SrPtZnAl₂ (I4mm)
functional: PBEsol
mean atomic volume: 19.9 Å3/atom

HgSe (Pnma), -2.25% biaxial strain in the (100) plane
functional: HSE06+D3(BJ)
mean atomic volume: 25.9 Å3/atom
measured: unstrained HgSe (F-43m): volume = 27.98 Å³/atom (diffraction)

Ga₄Sb₃P (P4̄3m)
functional: optB88-vdW
mean atomic volume: 27.9 Å3/atom

TiCu2Si (F-43m)
functional: PBEsol
mean atomic volume: 12.8 Å3/atom

SnPbGe3Si3 (Pm)
functional: r2SCAN
mean atomic volume: 24.9 Å3/atom

Nb₃Mo₂WB₆ (C2)
functional: MACE-MPA-0 (machine-learned potential)
mean atomic volume: 11.0 Å3/atom

Fr2NbSeCl5 (I4mm), -1.5% uniaxial strain along [001]
functional: PBEsol
mean atomic volume: 31.6 Å3/atom

NbMoAs₂ (P3m1)
functional: HSE12s
mean atomic volume: 16.4 Å3/atom

Nb₂Au (P1̄)
functional: HSE06
mean atomic volume: 17.7 Å3/atom

Sc₂Hf₂BiSb (I4mm)
functional: PBEsol
mean atomic volume: 22.6 Å3/atom

Sr₄PtAu (P1̄)
functional: r2SCAN
mean atomic volume: 40.9 Å3/atom

V₃Pd₆ZnCd₂ (Cmmm)
functional: r2SCAN
remark: doubtful: the cells may be in different spin or electronic states, so their differences needn't come from the stated change
mean atomic volume: 15.2 Å3/atom

HfZr₄Cu (P4/mmm)
functional: SOGGA
mean atomic volume: 20.2 Å3/atom

YZn2AlGa (F222)
functional: BLYP
mean atomic volume: 19.4 Å3/atom

InAl₃Sb₄ (Pmm2), +0.8% [100] uniaxial strain
functional: PET-MAD-S 1.6 (machine-learned potential)
mean atomic volume: 30.9 Å3/atom

ScAlN2 (P2/m)
functional: PET-OMAD-S (machine-learned potential)
mean atomic volume: 9.8 Å3/atom

Cd₃STe₂ (P6₃mc)
functional: Stillinger-Weber (force field)
mean atomic volume: 30.7 Å3/atom

MnRuRhGe (F4̄3m)
functional: PBEsol
mean atomic volume: 13.2 Å3/atom

alpha-Mg₂C₃
functional: TPSS
mean atomic volume: 12.7 Å3/atom

NbSi2C3 (Imm2)
functional: BEEF-vdW
mean atomic volume: 11.7 Å3/atom

ZrNbSb (I4/mmm)
functional: r2SCAN
mean atomic volume: 21.2 Å3/atom

MoGe (P4/nmm)
functional: r2SCAN
mean atomic volume: 15.2 Å3/atom

Cd₃ZnTe₄ (Cm)
functional: BEEF-vdW
mean atomic volume: 35.5 Å3/atom

KNaZn₂P₂ (P4mm)
functional: LDA
mean atomic volume: 19.6 Å3/atom

Bi₂Sb₂S₂TeSe₃ (Cm)
functional: rVV10
mean atomic volume: 29.2 Å3/atom

Nb3RuCN2 (Immm)
functional: r2SCAN
mean atomic volume: 11.7 Å3/atom

Ba₂YLuO₅ (P1)
functional: r2SCAN+D3(BJ)-ATM
mean atomic volume: 18.0 Å3/atom

Mo₂TiTe₆ (C2/m)
functional: r2SCAN+rVV10
mean atomic volume: 26.5 Å3/atom

Ca₂Zn₃Se₄Te (Imm2)
functional: PET-MAD-S 1.6+D3(BJ) (machine-learned potential)
mean atomic volume: 28.0 Å3/atom

BaPt₂As (I4̄2d), under 1.5 GPa
functional: r2SCAN
mean atomic volume: 27.1 Å3/atom

VTa (Cmmm)
functional: r2SCAN
mean atomic volume: 15.8 Å3/atom

MgCN₂ (R3̄m), +1% [0001] uniaxial strain
functional: HSE06
mean atomic volume: 10.9 Å3/atom